Simulation summary

[hybrid DFT (HSE06)] W4B3C3 (Amm2), 1 + 1 superlattice (remark: doubtful: the cells may differ in a second way, such as a distortion that only some of them made, so their differences needn't come from the stated change): density of states within about 0.4 eV of the Fermi level = 0.282 states/eV per atom
[SCAN] HfZrTiRuN4 (P2/m), 1 + 1 superlattice: density of states within about 0.4 eV of the Fermi level = 0.547 states/eV per atom
[SCAN] La2Co2Si3Ge3 (Pmm2), 1 + 1 superlattice: density of states within about 0.4 eV of the Fermi level = 0.349 states/eV per atom
[SOGGA] Co2CuSn (Amm2): density of states within about 0.4 eV of the Fermi level = 1.176 states/eV per atom, spin polarisation near the Fermi level = -39.38 %, largest spin moment on one atom = 1.069 μB
[r²SCAN+SOC] CrFeIr6 (P4/mmm), 1 + 1 superlattice: density of states within about 0.4 eV of the Fermi level = 0.774 states/eV per atom, largest spin moment on one atom = 3.168 μB, largest orbital moment on one atom, in size = 0.078 μB
[DFT (r2SCAN)] C54 TiSi2 (Fddd): density of states within about 0.4 eV of the Fermi level = 0.338 states/eV per atom, shear modulus (Hill average) = 122.6 GPa, Young's modulus (Hill average) = 288.8 GPa, Poisson's ratio (Hill average) = 0.178, longitudinal speed of sound in a polycrystal = 8.708 km/s, transverse speed of sound in a polycrystal = 5.452 km/s; vs lab value: shear modulus 116.9 GPa (single crystal, Hill average of Nakamura's measured elastic constants), Young's modulus 255.6 GPa (orthorhombic), Poisson's ratio 0.24, longitudinal speed of sound 8.629 km/s (single crystal, Hill average of Nakamura's measured single-crystal elastic constants), transverse speed of sound 5.34 km/s (at room temperature, from the elastic constants, on a single crystal)
[r²SCAN+SOC] TaNbB4 (P6/mmm), 1 + 1 superlattice: density of states within about 0.4 eV of the Fermi level = 0.317 states/eV per atom
[DFT (r2SCAN)] SrMg2SnGe (P4/mmm), 2 + 2 superlattice: density of states within about 0.4 eV of the Fermi level = 0.319 states/eV per atom
[DFT (PBEsol)] Fe6AlGa (Pmmm), 3 + 3 superlattice: density of states within about 0.4 eV of the Fermi level = 1.016 states/eV per atom, spin polarisation near the Fermi level = -21.32 %, largest spin moment on one atom = 2.413 μB
[DFT (PBEsol)] Hf2Ga (I4/mcm): density of states within about 0.4 eV of the Fermi level = 1.023 states/eV per atom
[DFT-LDA] Cr3Mo3Si2 (R32), 1 + 1 superlattice: density of states within about 0.4 eV of the Fermi level = 0.650 states/eV per atom
[vdW-DF3-opt1] NbGeO4 (Cmmm), 1 + 1 superlattice: density of states within about 0.4 eV of the Fermi level = 0.212 states/eV per atom